compound & space group & system & method & result & experiment \\
\hline
CsPbAsO4 & C2 & - & r2SCAN, of the electrons alone, at long wavelengths & refractive index 1.705; optical anisotropy Δn 0.042 & - \\
H2 Sr3 Tl2 & No. 139 & - & r2SCAN+rVV10 & maximum plasma frequency over all directions 5.35 eV; difference between the maximum and minimum plasma frequencies 3.71 eV & - \\
Ag1 Li2 P1 & No. 15 & - & r2SCAN+rVV10 & heat of formation -0.5 eV atom⁻¹ & - \\
Ca4 N4 Ti1 & No. 2 & - & DFT-PBEsol & calculated energy gap 1.6 eV & - \\
BaAuSi & P63/mmc & - & DFT-r2SCAN & density 7.38 g/cm^3; ΔE vs. competing phases 49 meV per atom; cohesion energy 4.04 eV atom⁻¹; DOS at the Fermi level 0.68 per eV per atom & - \\
Ba1 I1 Te1 & No. 14 & - & r2SCAN+rVV10 & heat of formation -1.8 eV atom⁻¹ & - \\
Ag1 Nb2 Se4 & No. 156 & - & r2SCAN+D4 & cell volume per atom 21 Å³/atom & - \\
romarchite (tin(II) oxide) & - & - & r2SCAN with independent particles and HSE06's gap, at long wavelengths & Δn(ω→0) in the IPA 0.203; long-wavelength refractive index (IPA) 2.58 & refractive index 2.78 (at 589 nm) \\
Cu3 In1 Mg4 Pd2 & No. 123 & - & a learned potential, at 300 K with vibrations, on a structure that the potential relaxed and DFT didn't & vibrationally corrected equilibrium volume at 300 K (machine learning interatomic potential) 15.94 Å³/atom & - \\
Ge1 Hg2 Te4 & No. 82 & - & r2SCAN+rVV10 & density 7.17 g/cm^3; ΔE vs. competing phases -24 meV per atom; cohesion energy 2.35 eV atom⁻¹ & - \\
Bi2SeS2 & P3m1 & - & r2SCAN, of the electrons alone, at long wavelengths & refractive index 3.334; optical anisotropy Δn 1.092 & - \\
SrCa2Bi2 & P-3m1 & - & r2SCAN+rVV10 & heat of formation -1.1 eV atom⁻¹ & - \\
Cr1 In1 O3 & No. 148 & - & r2SCAN+U+rVV10 & heat of formation -2.1 eV atom⁻¹ & - \\
Hg1 Pd1 Pt3 S5 & No. 5 & - & r2SCAN, of the electrons alone, at long wavelengths & optical anisotropy Δn 0.654; refractive index 3.527 & - \\
NiSi & Pmmn & - & DFT-r2SCAN & resistivity ρ at 300 K 10 uOhm cm & NiSi (Pnma): resistivity 20.2 μΩ cm (293 K) \\
potassium azide & No. 123 & - & DFT-r2SCAN & r2SCAN-calculated ε_inf 2.36 & KN3 (I4/mcm): electronic permittivity 2.3 \\
YbAl3 & Pm-3m & - & DFT-r2SCAN & density 5.70 g/cm^3; ΔE vs. competing phases -8 meV per atom; cohesion energy 3.59 eV atom⁻¹; DOS at the Fermi level 0.46 per eV per atom & density 5.683 g/cm³ (X-ray density) \\
Ga2 Ge1 Te4 & No. 164 & - & DFT-r2SCAN & calculated Eg^dir 0.96 eV & - \\
As1 In3 S1 Se2 & No. 38 & - & a calculation of effective masses (r2SCAN on HSE06+D3's structure, without spin-orbit coupling) & mh* along the lightest direction 0.33 m_0; maximum eigenvalue of the hole effective-mass tensor 14.37 m_0; vertical energy spacing from the valence band edge to the next band below 0.24 eV; minimum interband spacing to the next-higher band over near-edge electron states 0.74 eV; minimum energy spacing between the highest and second-highest valence bands near the band edge 0.23 eV & - \\
NiSi3P4 & I-42m & - & DFT-r2SCAN & heat of formation -0.3 eV atom⁻¹ & - \\
Cu1 Ga1 I4 & No. 82 & - & r2SCAN+rVV10 & cell volume per atom 35 Å³/atom & volume 35.91 Å³/atom (diffraction) \\
Cs1 Te1 Tl1 & No. 186 & - & DFT-PBE & heat of formation -0.7 eV atom⁻¹ & - \\
Cl2 Sn2 Te1 & No. 166 & - & r2SCAN+rVV10 & me* 0.28 m_0 & - \\
As2 Mg5 Sb2 Sr1 & No. 164 & carriers: electrons & HSE06 with spin-orbit coupling where it matters & me* 0.33 m_0 & - \\
Cs2 Ni3 S4 & No. 69 & - & r2SCAN+rVV10 & total magnetic moment per atom 0.0 μB per atom & - \\
Ge2 I1 La2 & No. 194 & - & r2SCAN+rVV10, from the Fermi surface & mean plasma frequency 3.23 eV & - \\
BaSn2 & P-3m1 & - & PBEsol, Reuss's bound at 300 K & BR (300 K, PBEsol) 34 GPa & - \\
Co1 Ga8 Nb2 & No. 123 & - & DFT (LDA) & total magnetic moment per atom 0.0 μB per atom & - \\
F4 O4 Zr3 & No. 215 & - & r2SCAN, for one domain at 0 K & absolute c-axis piezoelectric strain coefficient d33 0.0 pC/N & - \\
RbLi3O2 & C2/m & - & DFT-r2SCAN & maximum eigenvalue of the hole effective-mass tensor 10.74 m_0; vertical energy spacing from the valence band edge to the next band below 0.18 eV; minimum interband spacing to the next-higher band over near-edge electron states 1.60 eV; minimum energy spacing between the highest and second-highest valence bands near the band edge 0.00 eV & - \\
Li1 Na1 Te1 & No. 62 & - & r2SCAN+rVV10 & mean refractive index change per unit pressure 9.29 10⁻³ per GPa; max. stress optical coefficient (SOC) 13.2 per TPa; largest longitudinal-mode acousto-optic figure of merit 3.71 10⁻¹⁵ s³/kg; Brillouin figure (n⁷p²/ρv)_max 120 10⁻⁹ m² s/kg & - \\
lutetium(III) phosphate & No. 167 & spin-paired calculation & DFT-r2SCAN & density 5.27 g/cm^3; cohesion energy 6.32 eV atom⁻¹ & LuPO4 (I41/amd): density 6.5 g/cm³ (single crystal, Ce-activated) \\